C6H11N2O4P (C2221): calculated and measured properties

### Volume
| source | value | notes |
|---|---|---|
| r2SCAN+rVV10 | 8.89 Å³/atom | calculated |
| expt. | 9.71 Å³/atom | 293 K, diffraction |